First-principles data

ullmannite NiSbS; PET-OMAD-S (machine-learned potential); longitudinal acoustic velocity (polycrystalline average): 5.145 km s⁻¹; transverse sound velocity v_t of the polycrystalline aggregate: 2.884 km s⁻¹; θ_D from elastic constants: 373.3 K [measured: Debye temperature = 310 K (calorimetric, low-temperature heat capacity)]
CrB-type CaSi, pressurized to 8 GPa; DFT (LDA) (remark: doubtful); average Fermi velocity: 3.382 10⁵ m/s
SiGe (P-3m1); DFT-PBE (remark: doubtful: the gap is so narrow that the bands may be crossed or inverted); calculated E_g^dir: 0.127 eV
BAlP₂ (P3m1); DFT-PBEsol; elastic modulus C33: 303.5 GPa; elastic modulus C44: 54.05 GPa; Poisson's ratio from the Hill-averaged bulk and shear moduli: 0.230; calculated Vickers hardness (empirical relation): 10.78 GPa; longitudinal acoustic velocity (polycrystalline average): 8.807 km s⁻¹; transverse sound velocity v_t of the polycrystalline aggregate: 5.217 km s⁻¹